Calculated properties

compound  space group  functional  average volume per atom [Å3/atom]  measured
ZnGaVO4  C2/m  r2SCAN+U  10.5  -
thenardite-type Ag2SO4  -  r²SCAN  13.7  volume 13.40 Å³/atom (diffraction)
MnFe5Al4  Pmm2, #25  r²SCAN  12.8  -
CaNi3Al2  P6/mmm, #191  r²SCAN  14.9  -
Cd3MnSe4  P-43m, #215  r2SCAN+rVV10  27.5  -
Co2ZnSn4  R-3m, #166  r²SCAN  19.1  -
CuPaSn2S5  Cmc21  r2SCAN+rVV10  23.5  -
Pd2ZrSi  Cmcm, #63  r²SCAN  16.0  -
CsSrDyBr6  P-31c  r2SCAN+rVV10  41.4  -
Ni14GaGe  P4/mmm, #123  r²SCAN  10.8  -
SrAu2In  P63/mmc, #194  r²SCAN  24.8  -
CuMnPtO6  P-31c, #163  r²SCAN  10.0  -
C10H8N2O4S  P-1, #2  r2SCAN+rVV10  9.8  -
C17H16Br2N2O2Zn  P-1  r2SCAN+rVV10  10.1  -
ZnBeSe2  P3m1, #156  r²SCAN  20.0  -
YCuZnSi2  I-4m2, #119  r²SCAN  16.3  -
ZrPdAu  I4mm, #107  r²SCAN  17.9  -
Ba2Ni3Al9  C2/c, #15  r²SCAN  17.9  -
CrNi4Cu  P4/mmm, #123  r²SCAN  11.0  -
Li6NiF8  Fm-3m, #225  r2SCAN+U  9.0  -
Am2PoO2  I4/mmm, #139  r²SCAN  21.4  -
W12SiB6  Im-3, #204  r²SCAN  12.3  -
LiBaNb2O6F  I-4m2, #119  r²SCAN  14.1  -
Ba2LaNbO6  R-3, #148  r²SCAN  16.2  Ba2LaNbO6 (C2/m): volume 15.61 Å³/atom (300 K, diffraction)
Rb2ZrS3  Cmcm, #63  r2SCAN+rVV10  30.4  -
V9Au2Al  Pmmm, #47  r²SCAN  14.4  -
Nb2V2W  Cmcm, #63  r²SCAN  15.7  -
KCuPuBr6  C2/c, #15  r2SCAN+U+rVV10  32.8  -
Ca2PN3  Cmce, #64  r²SCAN  12.5  -
C4H4BrCu3N6  P-1, #2  r2SCAN+rVV10  11.8  -
Li2AcInS4  I-42m, #121  r²SCAN  22.2  -
MnNiRuZn  P4mm, #99  r²SCAN  12.6  -